Computed values

According to DFT (PBEsol), PdPt3Ni4Ge2Ti2 (I4mm) has a volume per atom of 14 Å³ per atom.
At the BEEF-vdW level, α-Rb2Te (Pnma) shows a theoretical VBM–CBM gap of 1.8 eV. In the lab, Rb2Te (phase not stated) shows a band gap of 3.3 eV.
According to DFT (PBEsol), a neutral Nb-site vacancy (V(Nb)) in Nb4Pd5 (I4/mmm) (supercell size: 27 atoms, chemical potential limit: Nb-rich) has a ΔEf of 2.3 eV.
At the r²SCAN+SOC level, a neutral Ag antisite on the Y site (Ag(Y)) (site 2 of 2) in Y3AgGa12 (P4/mmm) (32-site supercell) shows an electronic DOS in a window of about ±0.4 eV centered on the Fermi energy of 0.346 states/eV per atom.
At the DFT (PBEsol) level, a Mn2Rh3Si(010) slab (Cmmm) (slab thickness = 18.9 Å) shows a surface energy of 1.9 J m⁻².
According to r2SCAN meta-GGA, BaRh2Si2 (P2_1/c) has a cell parameter a of 7.922 Å, a lattice parameter b of 6.718 Å, a length of lattice vector c of 7.685 Å, a crystallographic density Dx of 6.487 g/cm3, an average nearest-neighbour interatomic distance of 2.511 Å and an angle β between the conventional lattice vectors a and c of 91.36 deg. Experimentally, it has a = 7.926, b = 6.645, c = 7.679 Å (single crystal, single-crystal diffraction, on the paper's own axes).
At the HSE06 hybrid DFT level, a Ta dopant on a Nb site (Ta(Nb)) (site 1 of 2) in ZrNb2WN4 (P3m1) (1-in-8 replacement) shows an energy of substitution of 0.1 eV.
According to r²SCAN+rVV10, NiAs-type AuSn has an electronic DOS in a window of about ±0.4 eV centered on the Fermi energy of 0.306 states/eV per atom.
According to MS-B86bl, a (001)-cut slab of Sr2SbBr (approx. thickness: 10 Å, orientation: {100} (parent cubic basis)) has a theoretical direct band gap of 1.279 eV.
According to HISS, an Au8Ga2Sb(110) slab (C2/m) (slab thickness = 11.2 Å) (remark: doubtful: it includes the strain energy of another functional's geometry) has a surface energy of 0.6 J m⁻².
At the DFT (PBEsol) level, the (100) surface of In3Al2AsSb4 (C2) (19.8 Å film) shows a VBM depth below vacuum of 4.9 eV.
At the WC level, Sn4MgZnO6 (Pm) (remark: doubtful: it includes the strain energy of another functional's geometry) shows a formation enthalpy of -1.4 eV/atom.
According to BEEF-vdW, Ni3CuAl4 (Pmmm) has an electronic DOS in a window of about ±0.4 eV centered on the Fermi energy of 0.332 states/eV per atom.
According to vdW-DF-cx, a neutral Nb-site vacancy (V(Nb)) in 2H-NbTe2 (supercell size: 24 atoms, chemical potential limit: Te-rich) (remark: doubtful: it includes the strain energy of another functional's geometry) has a ΔEf of 1.3 eV.
At the DFT (PBEsol) level, Tl2TaCl6 (P-3m1) shows an elastic stiffness constant C33 of 17.81 GPa, an elastic stiffness constant C44 of 0.43 GPa, a maximum phonon frequency at Γ (simulation cell) of 341.7 cm-1 and a ν (Hill average) of 0.357.
According to HSE06 hybrid DFT, a neutral Te antisite on the S site (Te(S)) in Ca3STe2 (P6_3/mmc) (36-site supercell) has an average outward displacement of the defect's nearest neighbors of 0.147 Å and a largest atomic shift in the host crystal of 0.150 Å.